Co3 Yb1 (R$\bar{3}$m, #166), ruthenium-on-cobalt substitution (site 2 of 3), doped with 11.1% ruthenium; PBEsol+SOC (remark: 4f moments left out); D(E) averaged from about 0.4 eV below to about 0.4 eV above E$_{F}$: 1.313 states/eV per atom; total magnetic moment per cell: 10.72 μB; maximum site-projected spin moment: 1.634 μB; maximum on-site orbital magnetic moment (absolute value): 0.132 μB
Sr2BN2F (Pnma); DFT-r2SCAN; cell length a: 9.866 Å; cell parameter along the b axis: 3.907 Å; c-axis length: 10.20 Å; vs experimental value: a = 9.891, b = 3.904, c = 10.193 Å (diffraction, on the paper's own axes)